DFT results

## lithium yttrium iodide LiYI$_4$ (space group P2/m)
r2SCAN+rVV10 results
mean atomic volume: 36.9 Å3/atom

## CaAl2O4 (space group C2)
DFT (r2SCAN) results
mean atomic volume: 12.9 Å3/atom
experiment: CaAl2O4 (P21/c): volume 12.73 Å³/atom (diffraction)

## radium palladium arsenide RaPdAs$_2$ (space group Cmcm)
r2SCAN+rVV10 results
mean atomic volume: 24.3 Å3/atom

## Ba$_2$Nb$_3$SbO$_{12}$ (space group P1)
DFT (r2SCAN) results
mean atomic volume: 13.9 Å3/atom